Computed values

According to PBE+D3(BJ), simple cubic germanium (space group Pm-3m) has an average volume per atom of 19 Å^3/atom. Experimentally, Ge (Fd-3m) has a volume of 22.64 Å³/atom (298 K, diffraction). At the optB88-vdW level, a sheet of SnSSe (-1.2% uniaxial strain along a shortest lattice vector) (remark: doubtful) shows a conduction band minimum below the vacuum level of 6.0 eV.